Simulation summary

According to GGA-PBE, InAl4 [R-3m] has an electronic density of states near the Fermi level (within about 0.2 eV) of 0.438 states/eV per atom.
At the WC level, BaSe3 [P-421m] (+2.25% biaxial strain in the (001) plane) shows a frequency of the lowest Γ-point optical mode (negative values denote imaginary frequencies) of 52.36 cm^-1.
According to GGA-PBEsol, Pt [Fm-3m] has a Debye temperature from elastic wave velocities of 237.8 K. Measurements on it find a Debye temperature of 240 K (fcc).
According to PBE+D3, fluorite-type silica has a calculated band gap E_g of 1.62 eV. In the lab, SiO2 (phase not stated) shows a band gap of 8.8 eV.
According to LAK, ZrHfCN [No. 8] (+3% biaxial strain in the (010) plane) has a calculated band gap E_g of 0.00 eV.
According to vdW-DF-cx, Ga₃AlB₂N₆ [No. 38] (at 1 GPa) has a calculated band gap E_g of 2.21 eV.
At the PET-MAD-S 1.6+D3(BJ) (machine-learned potential) level, rock-salt zinc oxide [No. 225] (+0.5% biaxial strain in the (001) plane) shows an atomic volume of 9.6 A^3/atom. In the lab, unstrained ZnO (P63mc) shows a volume of 11.90 Å³/atom (293 K, diffraction).
At the PET-OMat-S (machine-learned potential) level, SrMn₂Si₂ [No. 99] shows a second-order elastic constant C11 of 74.41 GPa, a second-order elastic constant C12 of 11.94 GPa, a second-order elastic constant C13 of 36.57 GPa, a second-order elastic constant C33 of 71.18 GPa and a second-order elastic constant C44 of -26.04 GPa.
According to PET-OMat-S (machine-learned potential), Zr₄Nb₂C₃N₃ [No. 164] (P-3m1 order with 33% unlike pairs) has an atomic volume of 12.1 A^3/atom.
At the PET-OMat-S (machine-learned potential) level, ZrSi₂O₆ [No. 21] (-3% uniaxial strain along [010]) shows an energy relative to the unstrained structure of 3.270 meV per atom and a longitudinal stress in uniaxial tension (+) or compression (−) of -1.913 GPa.
According to PET-OMAD-S (machine-learned potential), ordered In₀.₅Ga₀.₅As [No. 156] has a G_VRH of 29.34 GPa, a Young's modulus (Voigt–Reuss–Hill average) of 75.39 GPa, a second-order elastic constant C11 of 98.51 GPa, a second-order elastic constant C12 of 43.28 GPa, a second-order elastic constant C13 of 30.38 GPa and a second-order elastic constant C33 of 120.9 GPa.
At the HSE06@PBE level, 4H-silicon carbide (-1.2% biaxial strain in the (0001) plane) shows a calculated band gap E_g of 3.10 eV. As measured, unstrained SiC (4H, P63mc) has a band gap of 3.2 eV (298 K).
According to HSEsol, a sheet of PtTe₂ (platinum ditelluride) has a calculated band gap E_g of 1.10 eV.
At the r²SCAN level, MgZnO2 [R3m] shows a frequency of the lowest Γ-point optical mode (negative values denote imaginary frequencies) of 120.9 cm^-1, a mean electronic dielectric constant ε_∞ of 3.475 and an isotropically averaged refractive index n(λ → ∞) of 1.864.
According to GGA-PBEsol, Zr6NiTe2 [P-62m] (+1.2% biaxial strain in the (0001) plane) has an atomic volume of 20.9 A^3/atom.
According to GGA-PBE, Ca₂PbBr₆ [No. 164] has a frequency of the lowest Γ-point optical mode (negative values denote imaginary frequencies) of 35.01 cm^-1.